How well do first-principles methods describe Na2MoO2F4·H2O (P212121)?

Volume. Calculations give 11.72 Å³/atom with r2SCAN+rVV10. Experiment gives 12.48 Å³/atom (173 K, diffraction).